First-principles data

According to r2SCAN+rVV10, tetragonal BaTe₂ (112) with a monoclinic TaS₃ (10-2) overlayer (remark: this method failed a lab check: work of separation) has a separation work of 0.393 J m⁻².
At the HSE level, SnTi₂PbBa₄O₁₂ (space group P4/mmm, No. 123) shows a bandgap calculated with spin–orbit coupling (SOC) of 2.95 eV.
At the r2SCAN+rVV10 with HSE06 band edges level, an In2Se3-oct/InSe heterobilayer (remark: this method failed a lab check: barrier for holes) shows a valence band offset (InSe relative to In₂Se₃-oct) of 0.330 eV.
At the r2SCAN+rVV10 with HSE06 band edges level, the cubic AlSb (111)B/rhombohedral KErTe₂ (0001) heterojunction, lattice match 2 (remark: 4f levels left out) shows a valence band offset (AlSb relative to KErTe₂) of -0.145 eV and a conduction band offset (AlSb relative to KErTe₂) of -0.238 eV.
At the r²SCAN level, a (221) slab of MgHf₃N (magnesium hafnium nitride) (space group Pm-3m, No. 221) shows a work function φ of 3.8 eV.
At the r2SCAN+rVV10 level, the interface between W (110) and corundum-structured In₂O₃ (0001) shows an interface spacing of 1.92 angstrom.
At the r2SCAN+rVV10 level, hexagonal AlN (11-20) with a monoclinic NbSb₂ (20-1) overlayer shows a smallest cross-interface atomic separation of 2.23 angstrom and an interface dipole barrier of 0.720 eV.
At the r2SCAN+rVV10 with HSE06 band edges level, tetragonal W₅Si₃ (100) deposited on cubic C (100), lattice match 2 (remark: this method failed a lab check: a barrier's change between two metals on one substrate) shows an n-type Schottky barrier of 3.98 eV and a p-type Schottky barrier of 1.32 eV.
At the r²SCAN level, the CoSi–GaSb (110) interface shows an interfacial energy of 1.67 J m⁻².
At the HSE06 + spin-orbit coupling level, In0.5Al0.0625Ga0.4375As/InP on InP(001) shows a conduction band offset (InP relative to In₀.₅Al₀.₀₆₂₅Ga₀.₄₃₇₅As) of 0.234 eV, a valence band offset (In₀.₅Al₀.₀₆₂₅Ga₀.₄₃₇₅As relative to InP) of 0.408 eV, a calculated band gap E_g of In₀.₅Al₀.₀₆₂₅Ga₀.₄₃₇₅As of 0.742 eV and a calculated band gap E_g of InP of 1.38 eV.
According to r2SCAN+rVV10 with HSE06 band edges, the rhombohedral MgTiO₃ (0001)/rhombohedral Ga₂O₃ (0001) heterojunction has a valence band offset (MgTiO₃ relative to Ga₂O₃) of -0.754 eV and a conduction band offset (MgTiO₃ relative to Ga₂O₃) of -0.122 eV.
According to r2SCAN+rVV10 with HSE06 band edges, Fm-3m NaF(100) on Fd-3m MgSc2S4(100) has a valence band offset (NaF relative to MgSc₂S₄) of -2.90 eV and a conduction band offset (NaF relative to MgSc₂S₄) of 3.32 eV.
At the HSE level, In3GaN4 (space group I-42m) shows a calculated band gap of 0.9 eV.
At the r2SCAN+rVV10 with HSE06 band edges level, the tetragonal SnF₄ (001)/orthorhombic CsPbBr₃ (010) heterojunction shows a valence band offset (SnF₄ relative to CsPbBr₃) of -5.53 eV and a conduction band offset (SnF₄ relative to CsPbBr₃) of -1.65 eV.
According to HSE06 + spin-orbit coupling, the junction between InGaAs (In fraction 0.5) and InGaAs (In fraction 0.3125) on a (001) In₀.₂₅Al₀.₇₅As substrate has a valence band offset (In₀.₅Ga₀.₅As relative to In₀.₃₁₂₅Ga₀.₆₈₇₅As) of 0.0505 eV, a calculated band gap E_g of In₀.₅Ga₀.₅As of 0.727 eV and a calculated band gap E_g of In₀.₃₁₂₅Ga₀.₆₈₇₅As of 0.801 eV.
At the r2SCAN+rVV10 with HSE06 band edges level, the tetragonal SnO₂ (110)/cubic SiC₂N₄ (110) heterojunction shows a valence band offset (SnO₂ relative to SiC₂N₄) of 0.556 eV and a conduction band offset (SnO₂ relative to SiC₂N₄) of -2.15 eV.
According to r²SCAN, HfSi on BeTe(001) has an interfacial energy of 1.35 J m⁻².
At the r²SCAN level, a (10-13) slab of Zr₂Ta₂GaB₆ (zirconium tantalum gallium boride) (space group P-6m2, No. 187) shows a surface energy of 2.7 J m⁻².
At the r2SCAN+rVV10 level, cubic BeTe (111)B with a trigonal HfTe₂ (0001) overlayer, lattice match 2 (remark: this method failed a lab check: work of separation) shows a separation work of 0.466 J m⁻².
According to r²SCAN, BeGeAs2 (space group I-42d) has a D_calc of 4.86 g/cc, an energy above the convex hull of competing phases of -66 meV/atom and a cohesion energy of 3.60 eV atom⁻¹.
According to r2SCAN+rVV10 with HSE06 band edges, cubic YB₆ (111) deposited on hexagonal ZnO (11-20) (remark: this method failed a lab check: a barrier's change between two metals on one substrate) has an n-type Schottky barrier of -0.0568 eV and a p-type Schottky barrier of 2.58 eV.
According to r2SCAN+rVV10, rhombohedral Al₂O₃ (11-23) with a trigonal Ag₂F (10-10) overlayer has a smallest cross-interface atomic separation of 1.71 angstrom and an interface dipole barrier of 0.0327 eV.
According to r²SCAN, Ca₄Au₂O₉ (calcium gold oxide) (space group P-3c1, No. 165) has a ΔE_f of -1.7 eV atom⁻¹.
According to HSE06 + spin-orbit coupling, the junction between InGaAs (In fraction 0.625) and AlAsSb (Sb fraction 0.25) on a (001) InP substrate has a conduction band offset (AlAs₀.₇₅Sb₀.₂₅ relative to In₀.₆₂₅Ga₀.₃₇₅As) of 0.780 eV, a valence band offset (In₀.₆₂₅Ga₀.₃₇₅As relative to AlAs₀.₇₅Sb₀.₂₅) of 0.184 eV, a calculated band gap E_g of In₀.₆₂₅Ga₀.₃₇₅As of 0.536 eV and a calculated band gap E_g of AlAs₀.₇₅Sb₀.₂₅ of 1.50 eV.
According to r²SCAN, WC-type niobium mononitride has an incompressibility of 332 GPa. As measured, NbN (hexagonal epsilon-NbN, P63/mmc) has a bulk modulus of 373.3 GPa (ceramic, 300 K, ultrasonic interferometry).
According to r2SCAN+rVV10, cubic BAs (111)A with an orthorhombic Mo₂C (101) overlayer, lattice match 3 has a smallest cross-interface atomic separation of 1.65 angstrom and an interface dipole barrier of -0.0953 eV.
At the r²SCAN level, FeB-type hafnium monosilicide shows a modulus of rigidity of 103 GPa and a Young's modulus E of 255 GPa.
According to r2SCAN+rVV10, tetragonal ZnGeAs₂ (110) with a cubic Li₂S (110) overlayer has a separation work of 1.04 J m⁻², a smallest cross-interface atomic separation of 2.43 angstrom and an interface dipole barrier of -1.40 eV.
According to r2SCAN+rVV10, orthorhombic AlGaN₂ (010) [wurtzite (10-10)] with a hexagonal La (0001) overlayer (remark: this method failed a lab check: work of separation) has a separation work of 2.59 J m⁻².
According to r2SCAN+rVV10, orthorhombic GdAlO₃ (001) with an orthorhombic CaTiO₃ (001) overlayer, lattice match 3 has a separation work of 3.44 J m⁻², a smallest cross-interface atomic separation of 1.89 angstrom and an interface dipole barrier of -0.206 eV.
At the r2SCAN+rVV10 level, cubic GaN (110) with a cubic La₂Hf₂O₇ (110) overlayer shows a separation work of 1.03 J m⁻², a smallest cross-interface atomic separation of 1.89 angstrom and an interface dipole barrier of -1.10 eV.
At the r2SCAN+rVV10 level, cubic ZrN (100) with a cubic PdAs₂ (100) overlayer shows a separation work of 1.83 J m⁻², a smallest cross-interface atomic separation of 2.63 angstrom and a work function difference (PdAs₂ minus ZrN) of 3.05 eV.